Simulation summary

Crystal	Space group	Case	Functional	Remark	Result	experimental value
ZrTiVN3	P3m1	-	optB86b-vdW	-	calculated band gap 0.00 eV	-
trigonal CoPt2Cu2	P-3m1, No. 164	uniaxial strain ε = +2.4% along [0001]	PBEsol+SOC	-	N(E) within ~0.2 eV of EF 0.817 states/eV per atom; maximum spin magnetic moment on a single atom 1.832 μ_B; largest magnitude of the atomic orbital moment μL 0.101 μ_B	-
Na2InBO4	I-4	-	PBEsol+D3	doubtful	hole effective mass mh* harmonically averaged over directions 3.211 m0	-
monoclinic Pb2ZnSn3S6	C2/m, No. 12	-	PET-MAD-S 1.6 (machine-learned potential)	-	V/N 24.6 Å³ per atom	-
cubic AgInSe2	Fd-3m, No. 227	-	PET-MAD-S 1.6 (machine-learned potential)	-	Voigt–Reuss–Hill shear modulus 23.44 GPa; VRH-averaged elastic modulus E 62.77 GPa; maximum zone-centre phonon frequency ω_max of the modelled cell 179.3 1/cm; energy relative to the R-3m ordering 1.925 meV atom⁻¹; Poisson's ratio (Voigt–Reuss–Hill average) 0.339; vL (polycrystal) 3.691 km s⁻¹	AgInSe2 (tetragonal chalcopyrite, I-42d): longitudinal speed of sound = 3.296 km/s (ceramic, ultrasonic resonance interference)
hexagonal BaCaAsH	P63mc, No. 186	-	LAK	-	E_f -1.04 eV atom⁻¹	-
trigonal Cr2Fe	P-3m1, No. 164	-	LDA (VWN)	-	N(E) within ~0.2 eV of EF 1.144 states/eV per atom; average vF 3.121 10⁵ m/s; spin polarisation near the Fermi level 32.29 %; maximum spin magnetic moment on a single atom 1.605 μ_B	-
hexagonal LuI3	P63/m, No. 176	-	PBEsol+D3(BJ)	-	hole effective mass mh* harmonically averaged over directions 0.454 m0	-
orthorhombic Ba5SrTi4O14	Amm2, No. 38	-	r²SCAN	-	V/N 14.1 Å³ per atom	-
monoclinic Y3Cu4Al2	C2/m, No. 12	-	r2SCAN+SOC	-	E_f -0.38 eV atom⁻¹	-
tetragonal La2Cu2S5	P42/m, No. 84	-	r²SCAN	-	ρ_calc 4.694 g/cm^3; average nearest-neighbor distance 2.500 angstrom; cell length a 7.803 angstrom; unit-cell parameter c 6.569 angstrom; average distance from the S site to the atoms in its nearest-neighbour shell 2.505 angstrom	-
monoclinic Cr6CSe2	C2/m, No. 12	-	PBEsol+DMFT	-	calculated band gap 0.00 eV	-
SnInBiTe4	-	sheet, uniaxial strain εxx = +1%, x ∥ shortest lattice vector	AM05	doubtful	ionization energy 5.10 eV	-
hexagonal Mg3La3IrPd2	P-62m, No. 189	-	PET-OMat-S (machine-learned potential)	-	V/N 23.8 Å³ per atom	-
monoclinic Ta4TiFe	C2/m, No. 12	-	PBEsol+DMFT	-	calculated band gap 0.00 eV	-
Ca4Zr3O10	I4/mmm	at 2 GPa	vdW-DF2	-	calculated band gap 3.34 eV	-